Computed values

| compound | symmetry | system | measured | method | remark | result |
|---|---|---|---|---|---|---|
| chalcopyrite InAgS2 | - | - | band gap 1.87 eV (chalcopyrite, direct) | rev-vdW-DF2 | - | computed largest energy gap near the Fermi level 0.309 eV; computed energy gap between occupied and unoccupied states 0.309 eV |
| orthorhombic SrI2 | Pbca | Cl_I defect (3-fold site), 1/16 substitution | - | hybrid DFT (HSE06) | - | computed largest energy gap near the Fermi level 4.730 eV; computed energy gap between occupied and unoccupied states 4.730 eV |
| monoclinic K3SiTe3 | C2/m | Sb_Si defect, 1/4 substitution | - | DFT (LDA) | - | computed largest energy gap near the Fermi level 0.535 eV; computed energy gap between occupied and unoccupied states 0.000 eV |
| trigonal Al3InB2P6 | P3m1 | - | - | B3PW91 | - | computed largest energy gap near the Fermi level 0.777 eV; computed energy gap between occupied and unoccupied states 0.777 eV |
| wolframite-type ScTaO4 | P2/c | - | - | vdW-DF2 | - | computed largest energy gap near the Fermi level 4.192 eV; computed energy gap between occupied and unoccupied states 4.192 eV |
| cubic InOsBa2O6 | Fm-3m | Rb_Ba defect, 1/6 substitution | - | hybrid DFT (HSE06) | not the ground state | computed largest energy gap near the Fermi level 1.567 eV; computed energy gap between occupied and unoccupied states 0.000 eV; total spin magnetic moment of the cell 8 μ_B; maximum site-projected spin moment 1.579 μ_B |
| rhombohedral RbSbTe2 | R3m | - | - | hybrid DFT (HSE06) | - | computed largest energy gap near the Fermi level 1.083 eV; computed energy gap between occupied and unoccupied states 1.083 eV |
| tetradymite-type Bi2Te2Se | R-3m | Sc_Bi defect, 1/14 substitution | undoped Bi2Te2Se (kawazulite, rhombohedral tetradymite-type, R-3m): band gap 0.3 eV (single crystal, 295 K, infrared reflectance with Kramers-Kronig analysis) | r²SCAN0 | - | computed largest energy gap near the Fermi level 1.852 eV; computed energy gap between occupied and unoccupied states 1.852 eV |
| monoclinic AlGa7P7As | Cm | N_P defect (site 1 of 7), 1/14 substitution | - | DFT (r2SCAN) | - | computed largest energy gap near the Fermi level 0.735 eV; computed energy gap between occupied and unoccupied states 0.735 eV |
| pyrite-type GeN2 | Pa-3 | - | - | hybrid DFT (HSE06) | - | computed largest energy gap near the Fermi level 3.955 eV; computed energy gap between occupied and unoccupied states 3.955 eV |
| HfSiO4 | I41/amd | Ru substituting for Si, 1 in 8 | undoped HfSiO4 (amorphous): band gap 6.0 eV | hybrid DFT (HSE06) | doubtful: two programs disagree under PBEsol | computed largest energy gap near the Fermi level 1.995 eV; computed energy gap between occupied and unoccupied states 1.995 eV; total spin magnetic moment of the cell 2 μ_B; maximum site-projected spin moment 1.090 μ_B |
| rhombohedral AlGa3Mg2O8 | R3m | neutral V_O defect (next to 1 Al and 3 Ga), 28-atom host supercell | - | DFT (PBEsol) | - | computed largest energy gap near the Fermi level 1.084 eV; computed energy gap between occupied and unoccupied states 1.084 eV |
| tetragonal ZrHfO4 | I41md | neutral Hf_Zr defect, 48-atom host supercell | - | DFT (LDA) | - | computed largest energy gap near the Fermi level 4.188 eV; computed energy gap between occupied and unoccupied states 4.188 eV |
| CuSe2Br | P21/c | - | - | r²SCAN+D3(BJ)-ATM | - | computed largest energy gap near the Fermi level 0.832 eV; computed energy gap between occupied and unoccupied states 0.832 eV |
| calcium titanate-type Al2MgO4 | - | As_O defect (next to 4 Al), 1/40 substitution | - | vdW-DF-cx | - | computed largest energy gap near the Fermi level 2.509 eV; computed energy gap between occupied and unoccupied states 0.776 eV |
| monoclinic AlGa2Sb3 | Cm | - | - | DFT (r2SCAN) | - | computed largest energy gap near the Fermi level 0.738 eV; computed energy gap between occupied and unoccupied states 0.738 eV |